{"compound": "Bi2Ge2S5", "space_group": "P-3m1", "method": "r2SCAN+D4", "average volume per atom [Å³ per atom]": 23.6}
{"compound": "B3Pd16", "space_group": "C2/c, #15", "method": "r²SCAN", "average volume per atom [Å³ per atom]": 13.9}
{"compound": "BaO7Ti3", "space_group": "C2/c, #15", "method": "r²SCAN", "average volume per atom [Å³ per atom]": 12.2}
{"compound": "As3BO12Sc2", "space_group": "P63/m, #176", "method": "r²SCAN", "average volume per atom [Å³ per atom]": 13.6}
{"compound": "Mg3O12PbTi4", "space_group": "Im-3, #204", "method": "r²SCAN", "average volume per atom [Å³ per atom]": 10.5}
{"compound": "RuSn14Te13", "space_group": "R-3, #148", "method": "PBEsol", "average volume per atom [Å³ per atom]": 29.4}
{"compound": "CaCs4I6", "space_group": "R-3c, #167", "method": "r2SCAN+rVV10", "average volume per atom [Å³ per atom]": 49.6}
{"compound": "GaO6Pd2", "space_group": "P42/mnm, #136", "method": "r²SCAN", "average volume per atom [Å³ per atom]": 10.4}
{"compound": "PbTe32Zn31", "space_group": "Pm, #6", "method": "r2SCAN+rVV10", "average volume per atom [Å³ per atom]": 28.5}
{"compound": "Na3HI2", "space_group": "C2/c", "method": "r2SCAN+rVV10", "average volume per atom [Å³ per atom]": 27.1}
{"compound": "AlGdO4Sr", "space_group": "Cmcm, #63", "method": "r²SCAN", "average volume per atom [Å³ per atom]": 12.0}
{"compound": "Cs12Mg11OsCl36", "space_group": "P-31m", "method": "r2SCAN+rVV10", "average volume per atom [Å³ per atom]": 27.1}
{"compound": "ScTc4Ti2", "space_group": "R-3m, #166", "method": "r²SCAN", "average volume per atom [Å³ per atom]": 15.3}
{"compound": "CdPb4Se5", "space_group": "R-3m, #166", "method": "r2SCAN+rVV10", "average volume per atom [Å³ per atom]": 27.6}
{"compound": "Ba3PbSe4", "space_group": "Pm-3m, #221", "method": "r2SCAN+rVV10", "average volume per atom [Å³ per atom]": 34.3}
{"compound": "B3CoV", "space_group": "Cmcm, #63", "method": "r²SCAN", "average volume per atom [Å³ per atom]": 7.7, "measured": "volume 7.95 Å³/atom (diffraction)"}
{"compound": "stibnite S3Sb2", "space_group": "Pnma, #62", "method": "r2SCAN+rVV10", "average volume per atom [Å³ per atom]": 24.7, "measured": "volume 24.25 Å³/atom (diffraction)"}
{"compound": "AlGaHf2", "space_group": "I41md, #109", "method": "r²SCAN", "average volume per atom [Å³ per atom]": 18.8}
{"compound": "AgBaSe3Y", "space_group": "Cmcm, #63", "method": "r²SCAN", "average volume per atom [Å³ per atom]": 27.2, "measured": "volume 26.36 Å³/atom (diffraction)"}
{"compound": "MgO6Ta2", "space_group": "Pbcn, #60", "method": "r²SCAN", "average volume per atom [Å³ per atom]": 11.5, "measured": "MgO6Ta2 (P42/mnm): volume 11.38 Å³/atom (diffraction)"}
{"compound": "orthorhombic AgAlO2", "method": "r²SCAN", "average volume per atom [Å³ per atom]": 12.7, "measured": "volume 12.73 Å³/atom (diffraction)"}
{"compound": "Bi2O7Ru2 pyrochlore", "method": "r²SCAN", "average volume per atom [Å³ per atom]": 12.5}
{"compound": "Y2Cu2O2(OH)SeS", "space_group": "R3m", "method": "r2SCAN+D4", "average volume per atom [Å³ per atom]": 14.7}
{"compound": "Ba3Cs2Mo3O20Re2", "space_group": "I-4, #82", "method": "r²SCAN", "average volume per atom [Å³ per atom]": 18.6}